r²SCAN predicts that LaNiGa₂ in Cmmm, orthorhombic has a volume of 20 Å³/atom.

r²SCAN predicts that NiAs-type CrSb in P63/mmc has a volume of 21 Å³/atom. As measured, CrSb (P63/mmc) has a volume of 19.88 Å³/atom (diffraction).

r²SCAN gives Hf₅Co₂ in C2/c, monoclinic a volume of 19 Å³/atom.

r2SCAN+rVV10 predicts that K2HfS3 in Cmcm has a volume of 28 Å³/atom.

r²SCAN gives SrAu2GaSn in I-4m2 a volume of 24 Å³/atom.

r²SCAN gives Sr₃Au₄ in Immm, orthorhombic a volume of 28 Å³/atom.

r2SCAN+rVV10 gives Fr2TlScCl6 in Fm-3m a volume of 33 Å³/atom.

r²SCAN gives NiIrSe₆ in P-1, triclinic a volume of 23 Å³/atom.

r²SCAN predicts that DyFe₆Ga₆ in Immm, orthorhombic has a volume of 14 Å³/atom.

r2SCAN+rVV10 gives AgC₃N₂H₆S in P-1, triclinic a volume of 11 Å³/atom. Measurements on it find a volume of 11.31 Å³/atom (293 K, diffraction).

r²SCAN gives Ni₃IrZn₄ in Pmmm, orthorhombic a volume of 12 Å³/atom.

r²SCAN gives NbPd2Pt9 in P4/mmm a volume of 15 Å³/atom.

r²SCAN predicts that CoSbAs in P2₁/c, monoclinic has a volume of 18 Å³/atom.

r2SCAN+rVV10 gives Rb₃Al₂As₃ in P2₁/m, monoclinic a volume of 29 Å³/atom.

r2SCAN+rVV10 gives BiSbOSe2 in P4/nmm a volume of 23 Å³/atom.

r²SCAN gives Ni₂Pt in I4₁/amd, tetragonal a volume of 12 Å³/atom.

r2SCAN+rVV10 predicts that C9H3Cl3N4O5 in P21 has a volume of 13 Å³/atom. In experiments on C9H3Cl3N4O5 (P21), the volume is 13.27 Å³/atom (120 K, diffraction).

r²SCAN gives Mg₂Hf₄CN in P-3m1, trigonal a volume of 18 Å³/atom.

r2SCAN+rVV10 predicts that Na2AgSbCl8 in P2/m has a volume of 26 Å³/atom.

r²SCAN predicts that tetragonal NaBH₄ in P4₂/nmc, tetragonal has a volume of 9 Å³/atom.

r2SCAN+rVV10 gives PrSmNBr₃ in C2/m, monoclinic a volume of 27 Å³/atom.

r²SCAN gives Ca2LaNi2Pt7 in R-3m a volume of 18 Å³/atom.

r²SCAN gives ZrW5Mo6 in Immm a volume of 16 Å³/atom.

r²SCAN predicts that Ca12Cu6Ga in Im-3 has a volume of 28 Å³/atom.